Calculated properties

tetragonal Ba$_2$PtN$_2$ (I4/mmm, no. 139) by r2SCAN => energy of formation -0.68 eV per atom
graphite (C) (P63/mmc) by r²SCAN+D3 => energy of formation 0.00 eV per atom [expt.: C (diamond, Fd-3m): formation enthalpy = 0.45 kcal/mol, or 0.0195 eV/atom (298.16 K, relative to graphite)]
tetragonal PdGa$_2$S$_4$ (I4/m, no. 87) by r2SCAN => energy of formation -0.69 eV per atom
rhombohedral Ca$_2$Pd$_3$Ge (R$\bar{3}$m, no. 166) by r2SCAN => energy of formation -0.81 eV per atom
CoAs2O6 (P-31m) by r²SCAN+U => energy of formation -1.44 eV per atom
beta-Li$_3$PO$_4$ by r2SCAN => energy of formation -2.59 eV per atom [expt.: formation enthalpy = -2096 kJ/mol, or -2.715 eV/atom (powder, 298.15 K, evaluated thermochemical data)]
tetragonal HfW$_4$Re$_3$Os$_2$ (P4/mmm, no. 123) by r2SCAN => energy of formation 0.01 eV per atom
hexagonal CsPd$_3$Pb$_5$ (P6/mmm, no. 191) by r2SCAN => energy of formation -0.25 eV per atom
tetragonal Na$_2$AgSbS$_4$ (P$\bar{4}$2m, no. 111) by r2SCAN => energy of formation -0.64 eV per atom
rhombohedral Hf$_2$IrTe$_2$ (R$\bar{3}$m, no. 166) by r²SCAN+rVV10 => energy of formation -0.71 eV per atom
tetragonal MgFeGe (P4/nmm, no. 129) by r²SCAN+rVV10 => energy of formation -0.17 eV per atom
orthorhombic LiCeNi (Pnma, no. 62) by r2SCAN => energy of formation -0.09 eV per atom
trigonal Mg$_3$Sb$_2$ by r2SCAN => energy of formation -0.50 eV per atom [expt.: formation enthalpy = -300.1 kJ/mol]
monoclinic Lu$_2$NiCoO$_6$ (P2$_1$/c, no. 14) by HSE06 => energy of formation -2.42 eV per atom
monoclinic W$_2$O$_5$Cl$_2$ (C2/c, no. 15) by r²SCAN+rVV10 => energy of formation -2.04 eV per atom
orthorhombic CsLiBeTe$_2$ (Cmme, no. 67) by r²SCAN+rVV10 => energy of formation -0.99 eV per atom
monoclinic Fe$_3$PdF$_{12}$ (C2/c, no. 15) by r²SCAN+U => energy of formation -2.32 eV per atom
trigonal Y$_2$SnCl$_2$ (P$\bar{3}$m1, no. 164) by r²SCAN+rVV10 => energy of formation -1.80 eV per atom
tetragonal ScOsGa$_2$ (P4/mmm, no. 123) by r2SCAN => energy of formation -0.30 eV per atom
TaNiPt (Ama2) by r2SCAN => energy of formation -0.59 eV per atom
orthorhombic ErNiGe (Pnma, no. 62) by PBE => energy of formation -0.81 eV per atom
orthorhombic TaOF$_3$ (Cmcm, no. 63) by r2SCAN => energy of formation -3.42 eV per atom
tetragonal Tl$_4$BaSI$_4$ (I4/mmm, no. 139) by r2SCAN => energy of formation -1.04 eV per atom
Hf2IrGe (P21/m) by PBE => energy of formation -0.79 eV per atom